First-principles data

formula	space group	case	experiment	method	magnetic moment per atom [μB/atom]
LaFe4Al8 intermetallic	I4/mmm, tetragonal	-2.25% biaxial strain in the (001) plane, other dimensions held	-	AM05	0.41
Fe2Ni3Ge	P-3m1	at 1.5 GPa	-	DFT (PBEsol)	0.96
NdAgSeTe	R-3m	-	-	PBEsol+SOC	0.74
HfZr3VO10 (hafnium zirconium vanadium oxide)	R3m, rhombohedral	-	-	DFT (PBEsol)	0.07
Co	R-3m, rhombohedral	-	Co (phase not stated): saturation moment per atom 1.72 μB (saturation moment)	BEEF-vdW	1.64
Hf2FeIr3	Cmmm	+0.75% uniaxial strain along [001]	-	DFT-LDA	0.28
Mg2MoInO6 (magnesium molybdenum indium oxide)	R3, rhombohedral	-	-	hybrid DFT (HSE06)	0.10
Fe3GeTe2	P63/mmc, hexagonal	-	saturation moment per atom 0.7391 μB (2 K, vibrating-sample magnetometry)	DFT-LDA	1.11